Comparing methods with experiment: lattice thermal conductivity at 300 K

zinc-blende AlP (F-43m). Calculations give 107.1 W/(m K) with r2SCAN, 85.9 W/(m K) with PBEsol, 106.1 W/(m K) with Boltzmann equation in the hybrid HSE06, by the Boltzmann equation in HSE06, 105.7 W/(m K) with Boltzmann equation in r2SCAN+rVV10, 121 W/(m K) with PET-MAD-S 1.6+D3(BJ) (machine-learned potential), 91.4 W/(m K) with PET-OMat-S (machine-learned potential), 89 W/(m K) with PET-OMAD-S+D3(BJ) (machine-learned potential) and 111.5 W/(m K) with Boltzmann equation in the hybrid HSE06+D3, by the Boltzmann equation in HSE06. Measurements give 0.9 W/(cm K), or 90 W/(m K) (thermal conductivity, zincblende) and 92 W/(m K) (thermal conductivity, cubic).

chalcopyrite CuInS2 (I-42d). Calculations give 7.344 W/(m K) with PET-OMat-S (machine-learned potential), 9.1 W/(m K) with r2SCAN, 11.65 W/(m K) with PBEsol, 9.92 W/(m K) with Boltzmann equation in r2SCAN+rVV10, 6.65 W/(m K) with Boltzmann equation in PET-MAD, on a structure that the potential relaxed and DFT didn't, by the Boltzmann equation in a learned potential, 6.664 W/(m K) with PET-MAD-S 1.6 (machine-learned potential), 8.92 W/(m K) with Boltzmann equation in the hybrid HSE06, by the Boltzmann equation in HSE06 and 9.1 W/(m K) with Boltzmann equation in r2SCAN. Measurements give 0.037 W/(cm K), or 3.7 W/(m K) (thermal conductivity, chalcopyrite).

thortveitite-type Lu2Si2O7. Calculations give 8.309 W/(m K) with PET-MAD-S 1.6 (machine-learned potential), 9.1 W/(m K) with r2SCAN, 7.45 W/(m K) with Boltzmann equation in PET-MAD, on a structure that the potential relaxed and DFT didn't, by the Boltzmann equation in a learned potential, 7.2 W/(m K) with Slack's formula on r2SCAN's elastic constants, 9.88 W/(m K) with Boltzmann equation in the hybrid HSE06, by the Boltzmann equation in HSE06, 8.868 W/(m K) with PBEsol and 9.22 W/(m K) with Boltzmann equation in r2SCAN. Experiment gives 8.7 W/(m K) (thermal conductivity, polycrystal, 295 K, steady-state thermoreflectance).

Cu2ZnGeTe4 (I-42m). Calculations give 11.07 W/(m K) with Boltzmann equation in PET-MAD, on a structure that the potential relaxed and DFT didn't, by the Boltzmann equation in a learned potential. In the lab it is 3.8 W/(m K) (thermal conductivity, 295 K, less the electrons' part, room-temperature lattice conductivity).